Task: estimate the r2SCAN meta-GGA result for PbMnO3 in P63/mmc.
Answer: largest local spin magnetic moment μ_spin 2.814 μ_B

Q: What does rev-vdW-DF2 give for MnPS₃ in C2/m (+1% biaxial strain parallel to (001))?
A: The largest local spin magnetic moment μ_spin is 4.174 μ_B, the E_strained − E_unstrained is 1.451 meV atom⁻¹ and the average in-plane stress (tensile positive) is 1.273 GPa.
Experiment gives unstrained MnPS3 (C2/m) an ordered moment of 4.43 μB (for Mn, by neutron diffraction).